Formula & Symmetry & Theory & Result & expt. \\
\hline
A15 Mo3Al & Pm-3n & optB86b-vdW & unit cell dimension a 4.945 Å & a = 4.95 Å (A15) \\
calcium iridate (CaIrO$_3$) & Cmcm, orthorhombic & LDA & unit cell dimension a 3.145 Å; cell length b 9.542 Å; c-axis length 7.182 Å & a = 3.136, b = 9.882, c = 7.299 Å (205 K, diffraction, on the paper's own axes) \\
dwornikite (NiSO$_4$·H$_2$O) & - & r2SCAN & unit cell dimension a 6.751 Å; cell length b 7.678 Å; c-axis length 7.387 Å; beta 116.89 ° & a = 6.829, b = 7.605, c = 7.463 Å (monoclinic kieserite type (alpha), single crystal, 293 K, C2/c setting, single-crystal XRD, on the paper's own axes) \\
iridium(IV) oxide (IrO$_2$) & P4$_2$/mnm, tetragonal & AM05 & unit cell dimension a 4.474 Å; c-axis length 3.146 Å & a = 4.49, c = 3.14 Å (rutile) \\
full-Heusler Co$_2$VGa & - & r2SCAN+D4 & unit cell dimension a 5.702 Å & a = 5.782 Å (diffraction) \\
C15 SmRh$_2$ & - & optB88-vdW & unit cell dimension a 7.596 Å & a = 7.54 Å (diffraction) \\
potassium triniobate (KNb$_3$O$_8$) & Cmcm, orthorhombic & PBEsol & unit cell dimension a 3.793 Å; cell length b 21.298 Å; c-axis length 8.927 Å & a = 3.799, b = 21.16, c = 8.903 Å (diffraction, on the paper's own axes) \\
anti-CdI2-type ditantalum carbide & - & B3LYP & unit cell dimension a 3.138 Å; c-axis length 4.957 Å & a = 3.097, c = 4.94 Å \\
anhydrous lithium hydroxide (LiOH) & P4/nmm, tetragonal & r2SCANh & unit cell dimension a 3.500 Å; c-axis length 4.292 Å & a = 3.549, c = 4.334 Å (tetragonal, single crystal, single-crystal neutron diffraction) \\
dicalcium magnesium disilicate (Ca$_2$MgSi$_2$O$_7$) & P-42$_1$m, tetragonal & SCAN & unit cell dimension a 7.799 Å; c-axis length 4.971 Å & a = 7.843, c = 5.01 Å (akermanite (melilite type)) \\
Ruddlesden-Popper distrontium titanate & - & PBE0 & unit cell dimension a 3.881 Å; c-axis length 12.544 Å & a = 3.884, c = 12.6 Å (K2MgF4 type) \\
klockmannite cupric selenide & - & rVV10 & unit cell dimension a 4.059 Å; c-axis length 17.694 Å & a = 3.94, c = 17.25 Å (klockmannite, approximately B18 type, subcell; superstructure a'=12a) \\
Pb$_2$VO$_2$(SeO$_3$)$_2$Cl & P2$_1$, monoclinic & optB86b-vdW & unit cell dimension a 8.330 Å; cell length b 5.314 Å; c-axis length 10.666 Å; beta 111.41 ° & a = 8.333, b = 5.317, c = 10.71 Å (single crystal, 293 K, single-crystal X-ray diffraction, on the paper's own axes) \\
caesium iodate (CsIO$_3$) & R3m, rhombohedral & SCAN & unit cell dimension a 6.608 Å; c-axis length 8.058 Å & a = 6.605, c = 8.087 Å (296 K, diffraction) \\
Li3Al2 & R-3m & r2SCANh & unit cell dimension a 4.439 Å; c-axis length 14.207 Å & a = 4.508, c = 14.259 Å \\
tetragonal pentavanadium trisilicide & - & rev-vdW-DF2 & unit cell dimension a 9.363 Å; c-axis length 4.707 Å & a = 9.431, c = 4.756 Å (tetragonal) \\